According to PET-OMAD-S (machine-learned potential), Ti3Sn3N8 in P-6 has a ΔH_f of -0.59 eV/atom.
At the PW91 level, SbO2 in I41/amd shows a ΔH_f of -1.03 eV/atom. Experiment gives Sb2O4 (phase not stated) a formation enthalpy of -213 kcal/mol, or -1.539 eV/atom (298 K).
According to LDA, Hf2Ni2GeSi in Pmn21 has a crystal density of 11.19 g cm⁻³, a nearest-neighbor distance averaged over all atoms of 2.445 angstrom, a lattice constant a of 3.761 angstrom, a b-axis lattice constant of 6.363 angstrom, a cell parameter along the c axis of 7.131 angstrom and an average Hf-site bond length (first coordination sphere) of 2.877 angstrom.
At the PBEsol level, Th2Sn3Bi3 in R-3m (+1.5% uniaxial strain along [0001]) (remark: doubtful) shows a mean density of states in a window of roughly ±0.2 eV centred on E_F of 0.675 states/eV per atom.
At the MACE-MPA-0 (machine-learned potential) level, SrPd2Ge2 in I4/mmm shows a mean atomic volume of 20.4 Å³ per atom.
According to LDA, Cu in Im-3m has a mean density of states in a window of roughly ±0.2 eV centred on E_F of 0.295 states/eV per atom, an average electron speed at the Fermi level of 11.07 10⁵ m/s and an energy relative to the I4/mmm phase of 2.16 meV atom⁻¹.
At the PBE level, a free-standing 2D crystal of NbSnSe2Te2 (+4.8% biaxial strain in its plane) shows a mean density of states in a window of roughly ±0.2 eV centred on E_F of 0.447 states/eV per atom, an E_strained − E_unstrained of 30.17 meV atom⁻¹ and a mean in-plane 2D stress (positive = tensile) of 1.959 N/m.
At the MACE-MPA-0+D3(BJ) (machine-learned potential) level, Sb2SSeTe in R3m (-0.75% biaxial strain in the (0001) plane) shows an E_strained − E_unstrained of 0.589 meV atom⁻¹ and an average of the two in-plane principal stresses (tension taken as positive) of -0.479 GPa.
At the GFN1-xTB (tight binding) level, Ag8S in Immm (started as Imm2) shows a mean atomic volume of 20.2 Å³ per atom.
At the PBE level, Cd3STe2 in I-4m2 (+2% biaxial strain in the (100) plane) shows a mean atomic volume of 33.0 Å³ per atom.
At the PET-OMAD-S (machine-learned potential) level, HfPtGe2 in Pmn21 (+2% biaxial strain in the (001) plane) shows an E_strained − E_unstrained of 4.261 meV atom⁻¹ and an average of the two in-plane principal stresses (tension taken as positive) of 1.351 GPa.
At the PBE level, RuNiSi4 in R-3m shows a mean atomic volume of 14.4 Å³ per atom.
According to PBEsol, LaMnAl2 in P4/mmm has a mean atomic volume of 17.8 Å³ per atom.
At the MACE-MPA-0 (machine-learned potential) level, Mo4AlSe8 in F-43m shows a mean atomic volume of 20.8 Å³ per atom.
According to PBEsol, Cr2NCl in P3m1 (remark: doubtful) has a mean atomic volume of 12.2 Å³ per atom.
At the PBEsol level, Ga2AlPAs2 in I-4m2 (remark: doubtful) shows a one-third of the trace of the high-frequency dielectric tensor of 11.38 and a long-wavelength index of refraction (isotropic average) of 3.373.
At the WC level, InGaAsSb in Pmm2 shows a theoretical bandgap energy of 0.00 eV.
At the PBEsol level, Ag3Au3Sb2 in R3m (at 16 GPa) shows a lattice constant a of 4.586 angstrom, a cell parameter along the c axis of 22.46 angstrom, a crystal density of 14.10 g cm⁻³, a nearest-neighbor distance averaged over all atoms of 2.794 angstrom, a minimum first-shell distance around Ag of 2.778 angstrom and a longest Ag bond length in the first coordination shell of 3.244 angstrom.
According to PBE, Sr2TiSnO6 in Amm2 (remark: doubtful) has a direction-averaged hole mass m_h (harmonic mean) of 1.196 m_0.
According to r2SCAN, Al5InP6 in P31m has a polycrystalline transverse sound velocity of 4.080 km/s and a θ_D from elastic constants of 487.5 K.
At the PBEsol level, cubic Li3Sb shows a K_0 of 34 GPa.
At the PBEsol level, TlGaTi2S6 in Pmm2 (+1.6% biaxial strain in the (001) plane) (remark: doubtful) shows a mean atomic volume of 22.7 Å³ per atom.
According to PET-MAD-S 1.6+D3(BJ) (machine-learned potential), Al2O3 in R3m (+1.2% uniaxial strain along [0001]) has a mean atomic volume of 9.1 Å³ per atom. As measured, unstrained Al2O3 (R-3c) has a volume of 8.47 Å³/atom (diffraction).
At the GFN1-xTB (tight binding) level, WS2 in P21/c (-2% uniaxial strain along [001]) shows a mean density of states in a window of roughly ±0.4 eV centred on E_F of 0.220 states/eV per atom, an E_strained − E_unstrained of 3.558 meV atom⁻¹ and an axial stress under uniaxial loading (tensile positive) of -3.642 GPa.